First-principles data

Measurements on N2 (Pa-3) find an optical gap of 8.5 eV (film, 6 K, VUV absorption). According to PBEsol+D3(BJ), N in C2/c, monoclinic (at 4 GPa) has a calculated lowest direct band-gap energy E_dir of 6.373 eV. At the r2SCAN0 level, CaSc2ZrO6 in R3 (+1.2% shear strain between [11-20] and [0001]) shows a calculated lowest direct band-gap energy E_dir of 7.331 eV. According to rVV10, NbVO5 in P4/nmm, tetragonal has a calculated lowest direct band-gap energy E_dir of 1.226 eV. According to TPSS, ordered Mg0.75Cd0.25O in Pmmm, orthorhombic has a calculated lowest direct band-gap energy E_dir of 2.940 eV. According to DFT-PBEsol, AlCd2KSe4 in I-4, tetragonal (at 2 GPa) has a calculated lowest direct band-gap energy E_dir of 1.190 eV. At the DFT-HSE06 level, Mg3Ba3AsP2H3 in R3, rhombohedral shows a calculated lowest direct band-gap energy E_dir of 2.941 eV. According to DD-RSH-CAM, NO2 in Im-3, cubic (at 3 GPa) has a calculated lowest direct band-gap energy E_dir of 7.359 eV. According to GW (G0W0 from r2SCAN), AlB4N5 in I-4m2, tetragonal (+2% uniaxial strain along [110], other dimensions held) has a calculated lowest direct band-gap energy E_dir of 5.230 eV. In the lab, Ga2Te5 (I4/m) shows a smallest direct gap of 1.36 eV (film, optical absorption corrected for scattering). At the HLE17 level, Ga2Te5 in I4/m, tetragonal shows a calculated lowest direct band-gap energy E_dir of 1.410 eV. At the PBEsol+D3(BJ) level, AuPO4 in C2/c, monoclinic shows a calculated lowest direct band-gap energy E_dir of 1.703 eV. According to DFT (LDA), ordered Sn0.2Ge0.8S0.2Se0.8 in R3m, rhombohedral (-3% uniaxial strain along [0001], other dimensions held) (remark: doubtful: it relaxed to a cell whose proportions differ from the given one's by over 8%) has a calculated lowest direct band-gap energy E_dir of 0.367 eV. According to M06, InLaO3 in P63/mmc, hexagonal (-1.2% biaxial strain in the (0001) plane) has a calculated lowest direct band-gap energy E_dir of 4.291 eV. At the DFT-HSE06 level, CdMg2O3 in C2/c, monoclinic shows a calculated lowest direct band-gap energy E_dir of 3.358 eV. In experiments on Cd0.2Zn0.8Se (alloy, zincblende, F-43m), the band gap is 2.37 eV (film, 300 K, spectroscopic ellipsometry). At the PBEsol+D3(BJ)+U level, CdZn4Se5 in I-4m2 shows a calculated lowest direct band-gap energy E_dir of 1.154 eV. At the TASK level, Co2SbAsSe2 in P21, monoclinic shows a calculated lowest direct band-gap energy E_dir of 0.968 eV. According to DFT-PBEsol, LuYRbF7 in Amm2, orthorhombic has a calculated lowest direct band-gap energy E_dir of 6.325 eV.